Simulation summary

PdTiGe in #62 by OFR2 -> volume 15.2 Å³ per atom; vs measured: PdTiGe (P-62m): volume = 15.52 Å³/atom (293 K, diffraction)
indium orthotantalate in #63 by r2SCAN -> shear modulus 38 GPa, Young's modulus 97 GPa
SnTi₃O₈ in #3, start: r²SCAN by GW (G0W0 from r2SCAN) -> calculated band gap 4.22 eV
TlMgBa₃ in #63 by r2SCAN+rVV10 -> formation energy -0.26 eV per atom